* zincblende AlP [F-43m, No. 216]: HSE06 high-frequency dielectric constant 7.22 [experimental value: electronic permittivity 7.54]
* MnP-type CrAs: HSE06+D3 spin magnetic moment of Cr 2.98 μ_B, spin magnetic moment of As 0.00 μ_B [experimental value: ordered moment 1.7 μB (orthorhombic MnP-type, powder, for Cr, neutron diffraction)]
* orthorhombic Ag2SO4 [Fddd]: BEEF-vdW, with its ensemble's spread ΔH_f -0.9 eV/atom [experimental value: formation enthalpy -716 kJ/mol (298.15 K, evaluated thermochemical table)]
* CsYCdSe3 [Cmcm, No. 63], on the r2SCAN+rVV10 structure: G0W0 from HSE06 calculated E_g (direct) 3.91 eV [experimental value: optical gap 2.54 eV (for light along the 11.1 Å axis, at an unstated temperature, by optical absorption, on a single crystal)]
* LaFe4Sb12 [Im-3, No. 204]: r2SCAN+D4 bulk elastic modulus 78 GPa [experimental value: bulk modulus 88.9 GPa (polycrystal, experimental value quoted from Recknagel et al.)]
* B2 HfRu: AM05 unit-cell parameter a 3.203 Å [experimental value: a = 3.225 Å (diffraction)]
* Cs2MgGe3Se8 [P212121]: optB86b-vdW cell volume per atom 31 Å^3/atom [experimental value: volume 30.95 Å³/atom (293 K, diffraction)]
* LiEuPSe4 [Ama2, No. 40]: LDA calculated band gap E_g 0.0 eV [experimental value: optical gap 2.0 eV (at an unstated temperature)]
* ZrSiS [P4/nmm, No. 129]: HSEsol (remark: the same as without the splitting, since it is a metal in HSEsol) highest zone-centre mode frequency (LO/TO splitting included) 355 1/cm
* MgTe2O5 [Pbcn, No. 60]: r2SCAN+D4 unit-cell parameter a 7.257 Å, lattice parameter b 10.643 Å, lattice parameter c 5.957 Å [experimental value: a = 7.239, b = 10.658, c = 5.988 Å (295 K, diffraction, on the paper's own axes)]
* β-tungsten oxide (W10O29): r2SCAN+rVV10 unit-cell parameter a 12.043 Å, lattice parameter b 3.772 Å, lattice parameter c 23.648 Å, interaxial angle β 94.40 ° [experimental value: a = 12.08, b = 3.782, c = 23.62 Å (polycrystal, powder X-ray diffraction, on the paper's own axes)]
* AuBe5-type ZrNi5: rev-vdW-DF2 ΔH_f -0.3 eV/atom [experimental value: formation enthalpy -209.9 kJ/mol (powder, calorimetry)]